Computed values

ZrOSe in P213 was studied in DFT-HSE06, where its calculated energy gap equals 2.95 eV.

ordered Ta0.5Nb0.5N in Imm2 was studied in PET-OMAD-S (machine-learned potential), where its wavenumber of the lowest-lying optical phonon at the Brillouin zone centre (negative if imaginary) equals 167.7 cm-1.

zincblende BAs was studied in PBE+D3, where its compression modulus equals 135 GPa. When it is measured, the bulk modulus is 148 GPa (cubic).

Zn5SSe2Te2 in R3m was studied in DFT-PBEsol, where its wavenumber of the lowest-lying optical phonon at the Brillouin zone centre (negative if imaginary) equals 32.63 cm-1.

Lu2MoN2O2 in P-6m2 (pressurized to 2.5 GPa) was studied in PBE+U, where its net magnetization equals 0.11 μ_B/atom.

InScO3 in P2/m was studied in DFT-PBEsol, where its average volume per atom equals 11.8 Å³/atom.

Within DFT (LDA), PtCoNiSi6 in Imm2 (remark: doubtful: it includes the strain energy of another functional's geometry) is found to have a formation energy of -0.52 eV/atom.

Within SevenNet-l3i5 (machine-learned potential), PbSnO2Te in I4mm is found to have a formation energy of -0.92 eV/atom.

Within HSE06@PBE, MoSeTe in P63mc (at 8 GPa) is found to have a calculated energy gap of 0.67 eV.

Ca3BN2Br3 in R32 was studied in DFT-r2SCAN, where its calculated energy gap equals 3.71 eV.

HfMoCN in Pm was studied in PET-OMat-S (machine-learned potential), where its isotropic shear modulus μ (Hill approximation) equals 128.0 GPa and its Hill-averaged Young's modulus equals 328.9 GPa.

LaLuAl2O6 in Imm2 was studied in HSE06@PBE, where its calculated lowest direct bandgap equals 6.397 eV.

wurtzite GaN in P63mc (+2% uniaxial strain along [1-100], other dimensions held) was studied in DFT-PBEsol (remark: without LO-TO splitting), where its ω_max(Γ) equals 663 cm-1. Experimentally, unstrained GaN (P63mc) has a highest zone-centre phonon of 692 cm⁻¹ (300 K, inelastic x-ray scattering).

Within DFT-PBE, BaAgAs in P6_3/mmc (under uniaxial strain of +0.75% in the [0001] direction) is found to have a length of lattice vector a of 4.654 Å, a c-axis length of 9.162 Å, a theoretical density of 6.185 g/cm3, a ⟨d_NN⟩ of 2.968 Å, a d_min(As–first shell) of 2.687 Å and a maximum first-shell bond length around arsenic of 2.687 Å. In the lab, unstrained BaAgAs (P63/mmc) shows a = 4.607, c = 8.915 Å (powder XRD).

Ge2Sc2Se5 in P-3m1 (on the lattice of Ge2Ga2Se5) was studied in rev-vdW-DF2, where its ⟨d_NN⟩ equals 2.687 Å and its mean Sc-site bond distance (CN = 6) equals 2.709 Å.

Within DFT-PBEsol, kyanite (Al2SiO5) (pressurized to 1.5 GPa) is found to have a m_e* of 0.41 mₑ.

Within PBE+D3(BJ), LaSbN2I2 in Pmm2 (pressurized to 1 GPa) is found to have a length of lattice vector a of 3.830 Å, a lattice parameter b of 4.154 Å, a c-axis length of 9.728 Å, a theoretical density of 5.820 g/cm3, a ⟨d_NN⟩ of 2.504 Å and a d_min(Sb–first shell) of 2.136 Å.

Within DFT-PBEsol, InSe in Pnnm (on the lattice of InS) is found to have a wavenumber of the lowest-lying optical phonon at the Brillouin zone centre (negative if imaginary) of 26.90 cm-1.

SrPbCl4 in R-3m was studied in PET-MAD-S 1.6 (machine-learned potential) (remark: without LO-TO splitting), where its ω_max(Γ) equals 184 cm-1.

TlGa3AlP5 in R3m was studied in PBEsol0, where its calculated energy gap equals 1.95 eV.

Al3P2As in Imm2 (-2.25% uniaxial strain along [001], other dimensions held) was studied in HSE06@PBE, where its calculated energy gap equals 2.03 eV.

Within PET-OMat-S (machine-learned potential), ZrPt2NiSi4 in Pm (-2.4% uniaxial strain along [001]) is found to have an average volume per atom of 15.6 Å³/atom.

ordered Hf0.5Zr0.5N in P2/m was studied in SevenNet-l3i5 (machine-learned potential), where its average volume per atom equals 12.0 Å³/atom.

β-quartz SiO2 was studied in DFT-r2SCAN, where its wavenumber of the lowest-lying optical phonon at the Brillouin zone centre (negative if imaginary) equals -74.08 cm-1, its mean high-frequency relative permittivity equals 2.274, its polarization-averaged long-wavelength refractive index equals 1.508 and its extraordinary minus ordinary refractive index equals 0.007. In experiments on it, the refractive index is 1.535 (high-temperature quartz, at 589 nm, mean index) and the size of the birefringence is 0.0076 (high quartz (α-quartz in the source's naming), high-temperature phase, stable above 575 C). In experiments on SiO2 (amorphous), the electronic permittivity is 2.25.